Simulation summary

compound	space group	functional	enthalpy of formation [eV per atom]	experiment
tetradymite-type Bi2Te2Se	R-3m	rev-vdW-DF2	-0.29	formation enthalpy = -101.6 kJ/mol (powder, 298 K, EMF of concentration cells)
P1 Ru1 V1	Pnma, #62	DFT (r2SCAN)	-0.80	-